| Formula | Symmetry | Case | Method | Remark | Result | lab value |
|---|---|---|---|---|---|---|
| SiGeO4 | P21 | -3% biaxial strain in the (001) plane | PW91 | - | calculated smallest direct gap 4.252 eV | - |
| Al<sub>6</sub>AgAuLa<sub>2</sub> | P4mm, No. 99 | uniaxially strained by +1% along [010] | PBEsol | - | cell volume per atom 20.7 Å³/atom | - |
| MgSn3O4 | - | sheet | PBEsol | doubtful | hole effective mass m<sub>h</sub>* harmonically averaged over directions 8.070 m_e | - |
| CuPt<sub>2</sub>Mo<sub>2</sub> | I4mm, No. 107 | constrained to the Mo<sub>2</sub>Ag<sub>2</sub>Cu lattice | r2SCAN | - | density of electronic states g(E) within roughly 0.2 eV on either side of the Fermi level 0.582 states/eV per atom | - |
| TiPtS4 | P-3m1 | - | PBE+D3(BJ) | - | softest optical mode frequency at q = 0 (negative if unstable) 46.41 cm⁻¹ | - |
| NiCo<sub>2</sub>RuSi<sub>8</sub> | P4/mmm, No. 123 | - | PBE | - | formation enthalpy -0.39 eV per atom | - |
| TaTiVC<sub>3</sub> | I4mm, No. 107 | under biaxial strain of +1.6% in the (001) plane | PBEsol | - | unit cell dimension a 3.097 angstrom; unit-cell parameter c 12.79 angstrom; volumetric mass density 8.552 g/cm³; mean distance to the closest neighbouring atom 2.082 angstrom; minimum first-shell distance around Ti 2.061 angstrom; maximum first-shell Ti–neighbour separation r<sub>max</sub> 2.196 angstrom | - |
| ZnNi<sub>2</sub>TiSr | Amm2, No. 38 | - | PET-OMat-S (machine-learned potential) | - | modulus of rigidity (Hill average) 20.24 GPa; E<sub>VRH</sub> 53.72 GPa; VRH Poisson's ratio 0.327; polycrystalline P-wave velocity 3.747 km/s; isotropic aggregate V<sub>S</sub> 1.900 km/s; Debye temperature Θ<sub>D</sub> from the average sound velocity 238.2 K | - |
| HfNb2CN2 | Imm2 | -1.2% uniaxial strain along [010] | PBE | - | calculated band gap 0.00 eV | - |
| Ga<sub>4</sub>N<sub>3</sub>Sb | P3m1, No. 156 | under 0.5 GPa | LDA | - | density of electronic states g(E) within roughly 0.2 eV on either side of the Fermi level 0.137 states/eV per atom | - |
| Cd<sub>2</sub>STe | P3m1, No. 156 | under biaxial strain of +4.5% in the (0001) plane | PBEsol | - | softest optical mode frequency at q = 0 (negative if unstable) 32.40 cm⁻¹ | - |
| zinc-blende GaN | F-43m | at 4 GPa | HSE06@PBE | - | calculated smallest direct gap 3.184 eV | GaN (zincblende, F-43m) at ambient pressure: band gap 3.27 eV (direct) |
| delafossite AlAgO<sub>2</sub> | R-3m, No. 166 | - | PBE | - | cell volume per atom 11.4 Å³/atom | AlAgO2 (P63/mmc): volume 11.09 Å³/atom (diffraction) |
| cubic perovskite NaSbO<sub>3</sub> | - | - | PBE | - | cell volume per atom 12.4 Å³/atom | NaSbO3 (R-3): volume 12.92 Å³/atom (diffraction) |
| Zr<sub>3</sub>Hf<sub>2</sub>S<sub>10</sub> | - | atomically thin sheet | RPBE | - | VBM depth below vacuum 6.38 eV | - |
| Sn<sub>2</sub>SiO<sub>2</sub> | I-4m2, No. 119 | - | PBE+D3(BJ) | - | formation enthalpy -0.42 eV per atom | - |